antiperovskite Sc3InB in Pm-3m by PBEsol → calculated band gap 0.00 eV
AgCuSb2Se4 in P-1 by HSE06 → calculated band gap 1.28 eV
COs7V2 in P-3m1, no. 164 by HSE06 → calculated band gap 0.00 eV
A15 SiV3 in Pm-3n, no. 223 by r2SCAN → calculated band gap 0.00 eV [experimental value: band gap = 0 eV (a metal, no gap)]
K2NaS3SbSe in Cmc2_1, no. 36 by r2SCAN+rVV10 → calculated band gap 2.12 eV
YZrONS in P-3m1 by HSE06 → calculated band gap 2.33 eV
AsB2P in P-4m2, no. 115 by G0W0 with spin-orbit coupling → calculated band gap 1.96 eV
F3NZn3 in Pm-3m, no. 221 by DD-r2SCANH with spin-orbit coupling → calculated band gap 4.11 eV
AsIn2Te in R-3m, no. 166 by r2SCAN → calculated band gap 0.00 eV
S3V in Pnnm, no. 58 by r2SCAN → calculated band gap 0.34 eV
Hg3O6V2 in C2/m, no. 12 by r2SCAN → calculated band gap 1.58 eV
Sb2Zn in P4_12_12, no. 92 by HSE06 → calculated band gap 1.35 eV
Cu2HgO4Rb4 in P2_1/c, no. 14 by r2SCAN+U → calculated band gap 1.87 eV
PdS3Si in C2/m, no. 12 by r2SCAN+rVV10 → calculated band gap 1.33 eV
B6HfZr2 in R-3m, no. 166 by r2SCAN+rVV10 → calculated band gap 0.00 eV
MgO6Sr2Te in R-3, no. 148 by G0W0 with spin-orbit coupling → calculated band gap 5.64 eV
CoReY in Imma, no. 74 by r2SCAN → calculated band gap 0.00 eV
KNaNb2O6 in R3, no. 146 by r2SCAN → calculated band gap 2.84 eV
CrF2 in P42/mnm by HSE06 → calculated band gap 3.43 eV
O3Ti2 in C2/m, no. 12 by r2SCAN → calculated band gap 0.00 eV [experimental value: O3Ti2 (corundum, R-3c): band gap = 0.2 eV (approximate, semiconducting phase below 390 K)]
AcPtSb in P6_3/mmc, no. 194 by HSE06 → calculated band gap 0.00 eV
alpha-NaO3V by DD-r2SCANH → calculated band gap 6.44 eV [experimental value: band gap = 3.1 eV (powder, 295 K, diffuse reflectance)]
ordered LuI0.5Br2.5 in R3m, no. 160 by HSE06 → calculated band gap 4.85 eV
NaO4Re in P-1, no. 2 by r2SCANh → calculated band gap 5.82 eV